Simulation summary

* AgZrS2 (space group R-3m, no. 166): r²SCAN calculated band gap 0.00 eV
* SmFe2Si2 (space group I4/mmm, no. 139): r²SCAN density 6.56 g/cm³, energy above competing phases -17 meV/atom, states at Fermi level 0.27 per eV per atom
* Sr4NiPd3B4N4 (space group Pm, no. 6): r²SCAN shear modulus 31 GPa, Young's modulus 80 GPa
* Ca3Sn(CN2)4 (space group R3m, no. 160): r²SCAN magnetic moment 0.00 μB/atom
* BeAl2O4 (space group R-3): a fit to the RPA's screening (on r²SCAN's bands) inverse range of the screening 1.40 Å⁻¹
* Ca7Mn16SiAs16 (space group Cm): r²SCAN volume 21.4 Å³/atom
* α-titanium silicocarbide(10-12) slab: r²SCAN work function 3.49 eV [measured: Ti3SiC2 (P63/mmc): work function 5.07 eV]
* RbAg2VSe3S (space group C2): r²SCAN formation energy -0.72 eV/atom
* magnesium gallate (space group P2/c, no. 13), interstitial H (H_i): derived from HSE06, and from the study of a defect (r²SCAN, against HSE06's band edges) formation energy of H⁺ at hydrogen's donor level 2.50 eV
* sodium niobium oxide (space group Fd-3m, no. 227): r²SCAN volume 14.1 Å³/atom [measured: NaNbO3 (Pbcm): volume 11.92 Å³/atom (diffraction)]
* Ba2LaCu2Si2 (space group R-3m, no. 166): r²SCAN+rVV10 density 4.81 g/cm³, energy above competing phases 32 meV/atom, cohesive energy 4.26 eV/atom, states at Fermi level 0.38 per eV per atom
* Sr2Ca(BO3)2 (space group C2/m, no. 12): an estimate of Ce³⁺'s light (PBEsol ΔSCF and a learned potential's force constants) estimated Stokes shift of Ce³⁺ 0.49 eV, estimated width of each of Ce³⁺'s two emission bands at 300 K 304 meV
* Sr7BePt8F48 (space group R-3, no. 148): r²SCAN0 calculated least direct gap 5.80 eV, density 5.34 g/cm³, energy above competing phases 50 meV/atom
* Co3Mn4O14 (space group P42/mnm): r²SCAN+U+rVV10 bulk modulus 264 GPa
* SrCu2TiS4 (space group P3_121, no. 152): HSE calculated band gap 2.27 eV
* NaHf2V2Ge2O (space group P4/nmm, no. 129): r²SCAN shear modulus 58 GPa, Young's modulus 148 GPa